Calculated properties

r²SCAN gives ReScW [#74] a formation energy of -0.19 eV per atom.
r2SCAN+rVV10 predicts that CsI<sub>3</sub>Pb [#70] has a V/N of 50.4 A^3/atom. Measurements on CsI3Pb (Pnma) find a volume of 44.39 Å³/atom (293 K, diffraction).